1. TaRb₃Te₂Po₂ in No. 42: r²SCAN volume 45.3 Å^3/atom
2. MnPtNi₂ in No. 123: SOGGA total magnetic moment per atom 1.14 μ_B/atom
3. magnesium orthogermanate in No. 74: r²SCAN volume 10.2 Å^3/atom [expt.: Mg2GeO4 (Fd-3m): volume = 10.01 Å³/atom (diffraction)]
4. Li2In2TeSe3 in C2: r²SCAN hole effective mass (harmonic mean over directions) 0.469 m_e
5. Hf₂SiC in No. 194: MACE-MPA-0 (machine-learned potential) C44 130.3 GPa, ν_VRH 0.247, isotropic aggregate V_P 5.322 km s⁻¹, transverse acoustic velocity v_T in polycrystalline form 3.085 km s⁻¹, Debye temperature from elastic constants 407.9 K
6. rock-salt strontia, strained +1.2% in shear between [001] and [110]: sX-LDA theoretical bandgap 4.44 eV [expt.: unstrained SrO (Fm-3m): band gap = 6.0 eV]
7. ZnAuZrHf in No. 99: r2SCAN+SOC volume 18.9 Å^3/atom
8. CoScC₂ in No. 129: PBEsol near-Fermi-level density of states (DOS, window half-width ≈ 0.2 eV) 0.168 states/eV per atom
9. CaSr₂Ra₃Se₃Te₃ in No. 8: N12 hole effective mass (harmonic mean over directions) 0.434 m_e
10. Al₂Cs₂As₂S in No. 12: PBEsol volume 28.7 Å^3/atom
11. titanium orthosilicate in No. 119: PBEsol+U (remark: doubtful) average electron effective mass 1.25 m_e
12. Ir₂BaSb₂ in No. 139: SCAN+rVV10 formation enthalpy -0.52 eV atom⁻¹
13. In2Al3P4As in R3m: PBEsol volume 22.8 Å^3/atom
14. ordered Hf₀.₅Zr₀.₅TaN₂ in No. 25: HSE06 (remark: doubtful: it includes the strain energy of another functional's geometry) formation enthalpy -1.47 eV atom⁻¹
15. MgBaS₂ in No. 59: LDA volume 24.1 Å^3/atom
16. HfSnSiGeO₇ in No. 1: optPBE-vdW formation enthalpy -2.56 eV atom⁻¹
17. BiCu₃Se₄ in No. 12: PBEsol (remark: without LO-TO splitting) highest-frequency Γ mode without LO–TO splitting 249 cm^-1
18. AlBi₃Se₆ in No. 160: LDA (remark: doubtful: it includes the strain energy of another functional's geometry) formation enthalpy -0.43 eV atom⁻¹
19. AlGaBP₃ in No. 44: PBEsol (remark: without LO-TO splitting) highest-frequency Γ mode without LO–TO splitting 643 cm^-1
20. RuHf₂ in No. 139, in the Ti₂Ru lattice: optB88-vdW near-Fermi-level density of states (DOS, window half-width ≈ 0.2 eV) 0.719 states/eV per atom, mean Fermi velocity ⟨v_F⟩ 4.547 10⁵ m/s
21. MoCs₂Br₅ in No. 123: HISS (remark: not the ground state) total magnetic moment per atom 0.38 μ_B/atom
22. Ti₂Ba₃Se₆ in No. 139: r²SCAN (remark: doubtful) lowest zone-centre optic mode frequency (negative when imaginary) -337.7 cm^-1
23. ordered LiIn₀.₅Al₀.₅Se₂ in No. 82: r2SCAN+D4 volume 24.4 Å^3/atom
24. Sr₂NaO₆I in No. 225: HSE06 volume 13.4 Å^3/atom
25. In₂BAlAs₄ in No. 160: PET-OMAD-S (machine-learned potential) VRH shear modulus G 28.26 GPa, Hill Young's modulus E_H 74.13 GPa, C11 97.53 GPa, C12 46.92 GPa, C13 40.44 GPa, C33 146.1 GPa
26. MoTiCN in No. 164: PBEsol near-Fermi-level density of states (DOS, window half-width ≈ 0.2 eV) 0.542 states/eV per atom, VRH shear modulus G 209.7 GPa, Hill Young's modulus E_H 516.0 GPa, C11 570.1 GPa, C12 180.2 GPa, C13 159.4 GPa
27. CuGdO₂ in No. 194, (0001) in-plane biaxial strain of -3%, no out-of-plane cell relaxation: PBEsol highest spin magnetic moment among all atomic sites 6.824 μ_B, half-trace of the in-plane stress tensor (compression negative) -8.481 GPa
28. AgAuCl₆ in No. 149, strained +1.12% in shear between [0001] and [11̄00]: MACE-MPA-0 (machine-learned potential) strain energy E_s 0.057 meV/atom, tangential stress 0.067 GPa
29. Cd₂BeSe₃ in No. 9: PBEsol (remark: doubtful) static k value 10.5
30. ZnAuNi₂ in No. 65: r²SCAN volume 12.9 Å^3/atom
31. InHBr in No. 71: GAM lowest zone-centre optic mode frequency (negative when imaginary) 24.20 cm^-1, average high-frequency dielectric constant 3.926, direction-averaged n(0) 1.982
32. CaPd2Ga3 in P6/mmm: TM formation enthalpy -0.66 eV atom⁻¹